Simulation summary

Compound  Space group  experimental value  Functional  Result
Mg14ZnCoO16  Pmmm  -  r2SCAN+U and HSE06  electronic permittivity 3.17; ionic permittivity 7.32; refractive index 1.78; birefringence 0.013; reflectance below the gap 0.079; electronic polarisability 30.0 Å³ per formula unit
marcasite-type FeP2  Pnnm  -  hybrid DFT (HSE06)  electronic permittivity 14.8; refractive index 3.84; birefringence 0.082; reflectance below the gap 0.345; electronic polarisability 7.40 Å³ per formula unit
Nb2Se9  P-1  -  r2SCAN and r2SCAN+rVV10  electronic permittivity 8.49; ionic permittivity 4.18; refractive index 2.91; birefringence 0.659; reflectance below the gap 0.239; electronic polarisability 48.7 Å³ per formula unit
BiFeO3  Pm  BiFeO3 (rhombohedral perovskite, R3c): refractive index 2.6 (at 445 nm, 298 K, approximate peak value, sol-gel film on Si, trace Bi2Fe4O9, spectroscopic ellipsometry); BiFeO3 (R3c): size of the birefringence 0.34 (at 550 nm, optically negative, 297 K, retardation measured on an oblique cut)  r2SCAN+U and HSE06  electronic permittivity 5.62; refractive index 2.37; birefringence 0.186; reflectance below the gap 0.165; electronic polarisability 9.81 Å³ per formula unit; highest polar longitudinal frequency 699 cm-1
MnCr2TeO8  Cmmm  -  r2SCAN+U and HSE06  electronic permittivity 5.61; ionic permittivity 7.22; refractive index 2.37; birefringence 0.297; reflectance below the gap 0.165; electronic polarisability 17.6 Å³ per formula unit
Ca3BiP  Pnma  -  hybrid DFT (HSE06)  electronic permittivity 8.45; refractive index 2.91; birefringence 0.067; reflectance below the gap 0.238; electronic polarisability 26.4 Å³ per formula unit
C8H2Mn2O6  R-3  -  r2SCAN+rVV10 and HSE06  electronic permittivity 1.94; ionic permittivity 0.87; refractive index 1.39; birefringence 0.084; reflectance below the gap 0.027; electronic polarisability 26.4 Å³ per formula unit
Ag3AuF12  P-1  -  hybrid DFT (HSE06)  electronic permittivity 4.35; refractive index 2.09; birefringence 0.447; reflectance below the gap 0.124; electronic polarisability 29.0 Å³ per formula unit
FeInAlF6  C2  -  hybrid DFT (HSE06)  electronic permittivity 2.35; refractive index 1.53; birefringence 0.005; reflectance below the gap 0.044; electronic polarisability 10.5 Å³ per formula unit
CuScTe2  C2/m  -  r2SCAN and r2SCAN+rVV10  electronic permittivity 13.8; ionic permittivity 7.21; refractive index 3.72; birefringence 0.090; reflectance below the gap 0.332; electronic polarisability 19.4 Å³ per formula unit
Ag2CuF6  P21/c  -  PBEsol+U  electronic permittivity 3.96; ionic permittivity 3.05; refractive index 1.99; birefringence 0.362; reflectance below the gap 0.110; electronic polarisability 14.6 Å³ per formula unit
stillwellite-(Ce) (CeSiBO5)  -  -  r2SCAN+U and HSE06  electronic permittivity 3.19; ionic permittivity 7.50; refractive index 1.79; birefringence 0.012; reflectance below the gap 0.079; electronic polarisability 9.15 Å³ per formula unit